DFT results

MACE-MPA-0 (machine-learned potential) predicts that tetragonal Sn4As [I4/mmm] has a volume of 26 Å³ per atom.
DFT-HSE06 predicts that cubic PtK2H6 [Fm-3m] has a calculated band gap of 5.1 eV.
DFT-PBE gives rhombohedral Nb2LiNaO6 [R3] a hole mass (harmonic mean over directions) of 2.899 m_e.
MACE-MPA-0 (machine-learned potential) predicts that tetragonal In4CuPd [I422] has an elastic constant C44 of 17.04 GPa.
DFT-r2SCAN gives rhombohedral B2NP [R3m] an electron effective mass of 0.40 electron masses.
DFT-PBE gives HfWN2 [P-6] (+2.4% biaxial strain in the (0001) plane) a volume of 12 Å³ per atom.
AM05 gives CuIn2 [Fm-3m] (on the lattice of AuIn2) a lowest optical phonon at the zone centre (negative if imaginary) of 96.08 cm⁻¹.
PET-OMat-S (machine-learned potential) predicts that monoclinic Ni2Co2Zr3Sr3 [Cm] ((100) biaxial strain, ε = +0.5%) has an energy relative to the unstrained cell of 0.278 meV/atom and a mean in-plane stress, positive in tension of 0.361 GPa.
DFT-PBE predicts that tetragonal Y3Si6N11 [P4bm] ([001] axis strained uniaxially by +2%) has a mean transverse strain of -0.261 %.
DFT (LDA) predicts that orthorhombic In2PAs [Pmn2_1] has a volume of 26 Å³ per atom.
DFT-HSE06 gives a free-standing 2D crystal of Al2MgH8 (ε_biax = +0.5% in plane) a calculated smallest direct gap of 6.084 eV.
revPBE predicts that Cu [Fm-3m] has a bulk modulus of 127 GPa. In the lab, Cu (Fm-3m) shows a bulk modulus of 140 GPa (cold-drawn).
DFT-PBE gives FeSi-type RuSi ((001) biaxial strain, ε = -2.25%) a density of 8.209 g/cm³, a mean distance to the nearest neighbour of 2.391 Å, a shortest distance from Ru to its first shell of neighbours of 2.391 Å, a longest distance from Ru to its first shell of neighbours of 2.905 Å and a strain normal to the (001) plane of 2.727 %. Experimentally, unstrained RuSi (FeSi type, P213) has a density of 8.25 g/cm³.
PBE+D3 gives trigonal Al2GaInN4 [P3m1] ((0001) biaxial strain, ε∥ = +2%, ε⊥ = 0) a calculated band gap of 1.1 eV.
Stillinger-Weber (force field) predicts that trigonal Cd4SSe2Te [P3m1] has a bulk modulus of 51 GPa.
SevenNet-l3i5 (machine-learned potential) predicts that tetragonal Ni5PtMn2 [P4/mmm] has a shear modulus (Hill average) of 67.62 GPa, a Young's modulus (Hill average) of 179.8 GPa, an elastic constant C11 of 295.2 GPa, an elastic constant C12 of 94.06 GPa, an elastic constant C13 of 144.0 GPa and an elastic constant C33 of 229.0 GPa.
DFT-PBE predicts that rock-salt AgBr [Fm-3m] (remark: without LO-TO splitting) has a highest zone-center phonon of 74 cm⁻¹. Experimentally, it has a highest zone-centre phonon of 85 cm⁻¹ (25 K, far-infrared reflection).
DFT-PBEsol gives tetragonal Ti2CaEuO6 [P4/mmm] (using the EuSrTi2O6 cell parameters) a magnetic moment of 0.7 μB per atom.
PBE+D3(BJ) predicts that In3AuP4 [Pmmm] (on the lattice of In3GaP4) has a density of states within about 0.2 eV of the Fermi level of 0.376 states/eV per atom.
PBE+D2 predicts that trigonal Al3B5N8 [P3m1] (remark: doubtful: it includes the strain energy of another functional's geometry) has a formation energy of -0.6 eV per atom.
DFT-PBEsol predicts that orthorhombic AgYS2O8 [Amm2] has a calculated band gap of 2.8 eV.
DFT (LDA) gives trigonal GaIn3Se2S2 [P3m1] a volume of 25 Å³ per atom.
DFT-PBE gives CdSb [F-43m] a density of states within about 0.2 eV of the Fermi level of 0.862 states/eV per atom, a mean Fermi velocity of 5.753 10⁵ m/s and an energy relative to the Pbca structure of 219.8 meV/atom.
rigid-ion Morse (force field) gives monoclinic Zn2MgO3 [Cm] ((010) biaxial strain, ε = +2%) a volume of 12 Å³ per atom.
DFT-PBEsol predicts that monoclinic BiScO3 [Cc] has an electron effective mass of 0.51 electron masses.
PET-OMat-S+D3(BJ) (machine-learned potential) predicts that W4S7Se [P3m1] (+1.6% biaxial strain in the (0001) plane) has a volume of 18 Å³ per atom.
SevenNet-l3i5 (machine-learned potential) predicts that rock-salt ZrN [Fm-3m] (-2.4% uniaxial strain along [001]) has a volume of 12 Å³ per atom. Experimentally, unstrained ZrN (Fm-3m) has a volume of 11.99 Å³/atom (diffraction).
DFT-PBE gives AuZr2 [I4/mmm] (on the lattice of CuZr2) a density of states within about 0.2 eV of the Fermi level of 0.491 states/eV per atom.
DFT-PBEsol gives GaAlSb2 [P3m1] a lattice constant a of 4.324 Å, a lattice constant c of 7.126 Å, a density of 4.896 g/cm³ and a mean distance to the nearest neighbour of 2.653 Å.
GLLB-SC predicts that orthorhombic Ti3HfO8 [C222] has a calculated smallest direct gap of 4.489 eV.
DFT-PBE predicts that CuPt-ordered GaInSb2 [R3m] ((0001) biaxial strain, ε = +2.4%) has a volume of 34 Å³ per atom.
DFT-PBEsol predicts that monoclinic BaSeO3 [P2_1/m] has a density of 5.155 g/cm³, a mean distance to the nearest neighbour of 1.924 Å, a lattice constant a of 4.646 Å, a lattice constant b of 5.642 Å, a lattice constant c of 6.792 Å and a β of the conventional cell of 107.0 °. In experiments on it, a = 4.677, b = 5.645, c = 6.851 Å (single crystal, single-crystal X-ray diffraction, on the paper's own axes).